DFT results

Q: What does HSE give for ReS4Sn in C2/m, No. 12?
A: The electronic density of states near the Fermi level (within about 0.2 eV) is 0.134 states/eV per atom, the DOS spin polarization near E_F is 51.10 % and the maximum spin magnetic moment on a single atom is 2.026 Bohr magnetons.

Task: estimate the r²SCAN result for TiTaCu5Pt in Pmm2 (-3.6% biaxial strain in the (001) plane) (remark: doubtful).
Answer: strain energy per atom 27.13 meV atom⁻¹

Task: estimate the r²SCAN result for AlNiSn in F-43m, No. 216.
Answer: elastic tensor component C44 57.28 GPa, Poisson's ratio from the Hill-averaged bulk and shear moduli 0.292, aggregate compressional wave velocity V_P 5.400 km s⁻¹, aggregate shear-wave velocity V_S 2.928 km s⁻¹ and Debye temperature from elastic wave velocities 377.9 K

Task: estimate the PBEsol+DMFT result for Ba2CdO6Ru in Fm-3m, No. 225 (on the lattice of Ba2RuZnO6).
Answer: largest long-lived d-shell local moment in the paramagnetic state 1.427 Bohr magnetons, maximum short-time (τ = 0) d-shell moment 2.087 Bohr magnetons and quasiparticle mass renormalization 2.213

Q: What does PBEsol+D3(BJ) give for barium selenide in P63mc, No. 186?
A: The calculated minimum direct energy gap is 2.185 eV.
Experiment gives BaSe (NaCl type, Fm-3m) a smallest direct gap of 3.66 eV (single crystal, 2 K, direct gap at X point).

Task: estimate the DFT-LDA result for CaAuZn3 in I4mm (remark: doubtful: it includes the strain energy of another functional's geometry).
Answer: ΔH_f -0.4 eV/atom

Q: What does HSE give for CdCN2 in R-3m?
A: The cell parameter a is 3.578 Å, the lattice constant c is 14.53 Å, the density is 4.715 g cm⁻³, the mean NN distance is 1.516 Å, the shortest N–neighbor distance in the first coordination shell is 1.226 Å and the d_max from N to its first coordination shell is 1.226 Å.
As measured, it has a = 3.532, c = 14.555 Å (diffraction).

Q: What does GGA-PBEsol give for Ba2O6PbTi in P4/mmm, No. 123?
A: The calculated minimum direct energy gap is 0.472 eV.

Q: What does vdW-DF2 give for In4Mn4Nb3Ta5 in I4mm, No. 107 (at 7.5 GPa)?
A: The calculated band gap is 0.0 eV.

Q: What does GGA-PBEsol give for CdCu2GeS2Te2 in Ama2, No. 40 (+0.8% biaxial strain in the (100) plane)?
A: The electronic density of states near the Fermi level (within about 0.4 eV) is 0.177 states/eV per atom, the strain energy per atom is 1.002 meV atom⁻¹ and the average in-plane stress (σ_xx + σ_yy)/2 (tensile > 0) is 0.845 GPa.

Q: What does r2SCAN+rVV10 give for C5Cl8F4N2O in C2/c, No. 15?
A: The electron band mass is 2.09 m0.

Task: estimate the GGA-PBEsol result for AlB4N3P2 in R3m, No. 160.
Answer: absorption edge at α = 10 μm⁻¹ 4.064 eV, reflectivity R(λ = 589 nm) 23.74 %, refractive index at 589 nm 2.900, k (589 nm) 0.037, refractive index at 193 nm 3.434 and k (193 nm) 1.738